First-principles data

SevenNet-0 (machine-learned potential) gives the lanthanum bismuth aluminum oxide LaBiAl2O6 in R32 a formation energy of -2.7 eV/atom.
PET-MAD-S 1.6+D3(BJ) (machine-learned potential) predicts that In4TeSe2S in P3m1 has a formation energy of -0.6 eV/atom.
PET-OMAD-S (machine-learned potential) gives Si2Ge2C in Cm a formation energy of 0.3 eV/atom.
PET-OMAD-S (machine-learned potential) gives ordered Si0.5Ge0.5 in I-4m2 a formation energy of 0.2 eV/atom.
PBE+D3(BJ) predicts that the magnesium tin oxide MgSn5O6 in P4mm has a formation energy of -1.5 eV/atom.
PBEsol gives CoPt in Pm-3m a formation energy of 0.1 eV/atom. In the lab, CoPt (P4/mmm) shows a formation enthalpy of -25 kJ/mol (thermochemical compilation).
r2SCAN predicts that Co2PtSi6 in Immm (remark: doubtful: it includes the strain energy of another functional's geometry) has a formation energy of -0.4 eV/atom.
revPBE+D3(BJ) predicts that Sn2GeSi3N8 in Pm (remark: doubtful: it includes the strain energy of another functional's geometry) has a formation energy of -0.3 eV/atom.